compound, space group, case, observed, method, remark, result
AgLiP2S6, "C2, monoclinic", (010) in-plane biaxial strain of -1%, -, DFT-PBEsol, -, energy relative to the unstrained structure 0.699 meV atom⁻¹; direction-averaged in-plane stress σip (positive for tension) -0.464 GPa
VCd2AsO7, "C2/m, monoclinic", -, -, DFT (LDA), -, electron band mass 1.91 m_e
Ti2Zr3O10, "C2/m, monoclinic", -, -, DFT-PBEsol, -, atomic volume 10 Å³ per atom
2H-gallium antimonide, -, -, "GaSb (F-43m): shear modulus = 34.2 GPa (isotropic average of measured elastic constants), Young's modulus = 85 GPa (polycrystal, 298 K)", PET-OMat-S (machine-learned potential), -, arithmetic mean of the Voigt and Reuss shear moduli 27.40 GPa; Young's modulus (Voigt–Reuss–Hill average) 67.94 GPa; second-order elastic constant C11 82.84 GPa; second-order elastic constant C12 28.68 GPa; second-order elastic constant C13 18.93 GPa; second-order elastic constant C33 92.96 GPa
Ni2GeSi, "P21/m, monoclinic", -, -, RPBE, -, atomic volume 13 Å³ per atom
In2O, Pn-3m, -, -, revPBE+D3(BJ), without LO-TO splitting, top zone-centre optical mode 309 cm^-1
titanium orthosilicate (TiSiO4), "Cmmm, orthorhombic", (001) in-plane biaxial strain of -1%, -, DFT-PBE, -, computed lowest direct band-gap energy E_dir 1.099 eV
MoWV2S8, "P-6m2, hexagonal", (0001) in-plane biaxial strain of -0.75%, -, DFT (LDA), doubtful, atomic volume 16 Å³ per atom
PbCuF6, "P-1, triclinic", -, -, DFT-r2SCAN, -, largest on-site spin moment 0.855 Bohr magnetons
W2S3Se, -, "sheet, +1.5% uniaxial strain along a shortest lattice vector, other dimensions held", -, PBE0@PBE, doubtful, ionization potential (IP) 6.0 eV
ZnSnO2, "P4mm, tetragonal", at a pressure of 3 GPa, -, HSEsol, -, computed E_gap 1.6 eV
CrVO4, P-421m, +2.4% biaxial strain in the (100) plane, "unstrained CrVO4 (Cmcm): ordered moment = 2.1 μB (powder, for Cr, 4.2 K, low-resolution neutron diffraction)", PBEsol+U, -, largest on-site spin moment 2.813 Bohr magnetons
SrAl2HfO6, P4/mmm, -, -, DFT-PBEsol, -, lowest zone-centre optic mode frequency (negative when imaginary) -219.2 cm^-1
spinel magnesium indium sulfide, -, -, -, DFT-PBEsol, -, ΔEf -0.9 eV atom⁻¹
SiSn, "P63mc, hexagonal", "under biaxial strain of +1% in the (0001) plane, other dimensions fixed", -, TPSS, without LO-TO splitting, top zone-centre optical mode 334 cm^-1
In2PAs, "P3m1, trigonal", -, -, DFT-PBE, -, atomic volume 28 Å³ per atom
Ni3MnK4F12, "R-3m, rhombohedral", -, -, DFT-r2SCAN, -, largest on-site spin moment 4.550 Bohr magnetons
β-silver(I) selenide, -, (001) in-plane biaxial strain of -1.5%, -, DFT (LDA), doubtful: it relaxed to a cell whose proportions differ from the given one's by over 8%, energy relative to the unstrained structure 2.345 meV atom⁻¹; direction-averaged in-plane stress σip (positive for tension) -1.283 GPa
TiMoHf2O8, "P-42m, tetragonal", -, -, DFT-PBEsol, -, ρ_calc 8.421 g/cc; ⟨dNN⟩ 1.959 angstrom; lattice parameter a 5.028 angstrom; lattice parameter c 4.904 angstrom; mean bond length between the Mo site and its 8 nearest neighbours 2.182 angstrom
Ga2InN3, "P3m1, trigonal", -, -, PET-OMAD-S+D3(BJ) (machine-learned potential), -, atomic volume 12 Å³ per atom
GeSiO4, "P321, trigonal", (0001) in-plane biaxial strain of -1%, -, DFT-PBEsol, -, atomic volume 16 Å³ per atom
zinc-blende aluminum arsenide, -, -, "band gap = 2.15 eV (zincblende, 298 K)", MS2, -, computed E_gap 1.8 eV
Bi2Sb2SeTe5, -, free-standing 2D crystal, -, DFT (LDA), -, computed E_gap 0.8 eV
AlGaAsSb, "P3m1, trigonal", -, -, PET-MAD-S 1.6 (machine-learned potential), without LO-TO splitting, top zone-centre optical mode 356 cm^-1